HfO5W in I4mm / CHGNet 0.3.0 (machine-learned potential) / volume 20 Å³/atom
CN3Zr4 in Cmmm, [001] axis strained uniaxially by +2% / DFT (LDA) / volume 12 Å³/atom
AsGaInP in R3m / DFT (r2SCAN) / volume 24 Å³/atom
rutile GeO2 in P42/mnm, -3% biaxial strain in the (001) plane / LAK / volume 9 Å³/atom; vs experiment: unstrained GeO2 (P42/mnm): volume = 9.26 Å³/atom (diffraction)